First-principles data

DFT-r2SCAN run on Ba2SnPbO6 (I4/m), (100) surface, 11.8 Å film finished: ionization energy = 6.16 eV
rVV10 run on monoclinic VTiTe4 (P2/m, no. 10), ultrathin sheet, 1 monolayer finished: work function = 5.00 eV
DFT (LDA) run on Al12As9SbP2 (Pm) (remark: doubtful: it includes the strain energy of another functional's geometry) finished: energy of formation = -0.44 eV/atom
DFT-PBEsol run on SrMg3Se4 (Pm-3m) finished: birefringence (extraordinary less ordinary index) = 0.000
DFT-PBEsol run on Sn2AgLi2, (001)-oriented film, slab thickness of about 10 Å, surface indexed in the ordered cell (remark: doubtful) finished: density of states within about 0.2 eV of the Fermi level = 0.524 states/eV per atom
DFT-PBEsol run on MnVCS (P3m1), N substituting for C (next to 6 V), 25% N finished: density of states within about 0.4 eV of the Fermi level = 0.698 states/eV per atom, spin polarisation near the Fermi level = 4.04 %, net spin moment of the cell = 7.736 μB, largest spin moment on one atom = 2.029 μB
RPBE run on monoclinic TiZrO4 (P2/c, no. 13), Zr-site vanadium, 1 out of 6 finished: calculated widest gap near the Fermi level = 2.038 eV, calculated gap between filled and empty levels = 0.533 eV; vs experimental value: undoped TiZrO4 (alloy, Pbcn): band gap 3.65 eV (diffuse reflectance at room temperature)
DFT-PBE run on WSi2, (0001) film, about 9 Å thick, with Ta for the outermost W finished: density of states within about 0.2 eV of the Fermi level = 0.679 states/eV per atom
PET-OMAD-S+D3(BJ) (machine-learned potential) run on trigonal Ga3InTeSeS2 (P3m1, no. 156) (remark: doubtful: the cell and its end members may not have kept one structure) finished: energy of mixing from In4TeSeS2 and Ga4TeSeS2 in the P3m1 structure = 5.398 meV/atom
DFT-PBE run on BiNbTe4 (Pmn21), (100) surface, 3.8 Å film (remark: doubtful: it includes the strain energy of another functional's geometry) finished: surface energy = 0.12 J/m2
DFT-PBEsol run on cubic Pt (Fm-3m, no. 225) finished: volume = 15.0 Å³/atom; vs experimental value: volume 15.08 Å³/atom (diffraction)
DFT-r2SCAN run on ReNa2I3Br3, ultrathin sheet (remark: doubtful: it includes the strain energy of another functional's geometry) finished: energy of mixing from Na2ReI6 and Na2ReBr6 as such sheets = 2.605 meV/atom
rVV10 run on rhombohedral BiSnSbS4 (R3m, no. 160) finished: volume = 25.9 Å³/atom
DFT-PBE run on cubic Cd3ZnTe4 (P-43m, no. 215) finished: energy of formation = -0.46 eV/atom
DFT (LDA) run on Ge3Si (P1), As substituting for Ge (site 1 of 9), 1 in 27 (remark: doubtful: it includes the strain energy of another functional's geometry) finished: substitution energy = 0.63 eV
MACE-MPA-0 (machine-learned potential) run on monoclinic TiZrGe2Si2 (C2, no. 5) finished: volume = 16.1 Å³/atom
DFT-PBEsol run on monoclinic AgPS3 (C2/m, no. 12), neutral P interstitial, 30-atom supercell finished: largest shift of a host atom = 1.409 Å
DFT-PBE run on cubic Li3Sb(110) (Fm-3m, no. 225), 4.6 Å slab finished: ionization energy = 3.48 eV; vs experimental value: Li3Sb (α, Na3As type, P63/mmc): ionisation energy 3.9 eV (photoemissive threshold)
DFT-r2SCAN run on rhombohedral WTeO6(10-10) (R-3, no. 148), 5.9 Å slab finished: ionization energy = 8.92 eV
DFT-r2SCAN run on monoclinic TaV2TiO8 (Pm, no. 6) finished: energy of formation = -2.98 eV/atom
PBE+D3(BJ) run on monoclinic Cd3S2Se (C2, no. 5), Se-site Bi, 1 out of 4 (remark: doubtful: it includes the strain energy of another functional's geometry) finished: substitution energy = 2.34 eV
HSEsol run on tetragonal SnSiO4(100) (I-4, no. 82), 7.9 Å slab finished: calculated band gap = 4.79 eV
DFT-r2SCAN run on monoclinic WTeS (C2/m, no. 12), ultrathin sheet, thickness of 2 layers finished: ionization energy = 4.81 eV
DFT-PBEsol run on hexagonal MoNbAs2(11-20) (P-6m2, no. 187), 4.8 Å slab finished: density of states within about 0.2 eV of the Fermi level = 0.700 states/eV per atom
PW91 run on Co (Fm-3m), (111) surface, 12.2 Å film (remark: doubtful: it includes the strain energy of another functional's geometry) finished: surface energy = 2.06 J/m2; vs experimental value: Co (Fm-3m): mean surface energy 2.282 J/m² (high temperature, near melting point)
DFT-r2SCAN run on HfWCN (P3m1), neutral N vacancy, 36-atom cell, from the pure elements finished: defect formation energy = 3.94 eV
PBE+D3(BJ) run on trigonal Te (P3121, no. 152), substitutional I, 1 out of 27 (remark: doubtful: the k-mesh, or the interpolation on it, may be too coarse) finished: lattice constant a = 4.306 Å, lattice constant c = 6.100 Å, mean distance from the doped site to its 2 nearest neighbours = 3.095 Å, change in volume per atom = -0.378 %
DFT-PBE run on hexagonal TiAs(11-20) (P63/mmc, no. 194), 3.7 Å slab finished: work function = 4.81 eV
DFT-PBE run on Sr2CuO3 (Immm), (100) surface, 5.3 Å film finished: mean distance to the nearest neighbour = 2.086 Å, distance between the film's outermost nuclei = 3.738 Å, shortest distance between two atoms = 1.971 Å
DFT-PBEsol run on rhombohedral Al7As4Sb3 (R3m, no. 160) finished: calculated widest gap near the Fermi level = 0.499 eV, calculated gap between filled and empty levels = 0.499 eV; vs experimental value: Al7As4Sb3 (alloy, F-43m): band gap 1.64 eV (film, photocurrent spectrum)
PET-OMat-S (machine-learned potential) run on orthorhombic NbTaP2 (Imm2, no. 44), P-site S (next to 4 Nb and 2 Ta), +0.5% (010) epitaxial strain ({100} in tetragonal indexing), dopant fraction 1/18 finished: substitution energy = -0.14 eV
PBE+D3 run on trigonal AlGaInN3(11-20) (P3m1, no. 156), 9.9 Å slab finished: electron affinity = 4.36 eV